Simulation summary

RuO2 [Pa-3], C substituting for O, 1 in 16
functional: r2SCAN+rVV10
remark: doubtful: it includes the strain energy of another functional's geometry
substitutional energy: 4.7 eV

As3P2Sb3Zn4 [P1, triclinic]
functional: HSE
remark: doubtful: it includes the strain energy of another functional's geometry
E_mix (ref. Zn2PSb3 and Zn2PAs3, both Cmc21): -5.471 meV atom⁻¹

As3Ca3Mg6P2Sb [P31m, trigonal]
functional: DFT-LDA
effective mass of electrons: 0.35 m0

LaInPo2 [Amm2], (110) surface, 9.7 Å film
functional: GGA-PBEsol
ionisation energy: 3.7 eV

In7O12Pb [P1, triclinic], close pair
functional: HSE
calculated width of the largest electronic gap close to EF: 1.266 eV
calculated energy gap between occupied and unoccupied states: 1.266 eV

Al3P2As [Pm], neutral As vacancy (site 1 of 2), 48-atom cell
functional: r²SCAN
net spin magnetisation per cell: 1 μ_B
highest spin moment of any atom: 0.072 μ_B

hexagonal perovskite Ba5Nb4O15, Hf replacing Nb (3-fold site), 1 in 4
functional: r²SCAN
cell length a: 5.819 Å
lattice parameter c: 11.94 Å
mean distance between the dopant and its 3 nearest neighbours: 1.977 Å
change in cell volume per atom: 1.323 %

C5HfNb2Ta2 [C2/m, monoclinic], (010) slab, 9.0 Å film
functional: HSE
calculated VBM–CBM gap: 0.0 eV

BiNiTe [Pmn2_1, orthorhombic], (110) slab, 12.7 Å film
functional: HSEsol
work function Φ: 4.6 eV

scheelite-type barium molybdate [I4_1/a, tetragonal]
functional: MACE-MPA-0 (machine-learned potential)
cell volume per atom: 18 Å3/atom
experiment: volume 16.67 Å³/atom (298 K, diffraction)

Bi8S2SeTe3 [Pm, monoclinic]
functional: GFN1-xTB (tight binding)
remark: doubtful: it relaxed to a cell whose proportions differ from the given one's by over 8%
E_mix (ref. Bi4Se2S and Bi4Te2S, both R-3m): 2.607 meV atom⁻¹

Zr3O [P6322], Mo substituting for Zr, 1 in 18
functional: BEEF-vdW
remark: doubtful: it includes the strain energy of another functional's geometry
substitutional energy: 1.6 eV

S6Y5 [C2/m, monoclinic], (010) slab, 5.8 Å film
functional: GGA-PBEsol
work function Φ: 3.0 eV

HfZrCGe [P-6m2]
functional: DFT-LDA
density of electronic states g(E) within roughly 0.4 eV on either side of the Fermi level: 0.369 states/eV per atom

NbO5V [P4/nmm, tetragonal], (100) slab, 6.8 Å film
functional: HSE
ionisation energy: 8.7 eV

Fe2Ni7 [P-31m, trigonal]
functional: r2SCAN+rVV10
calculated VBM–CBM gap: 0.0 eV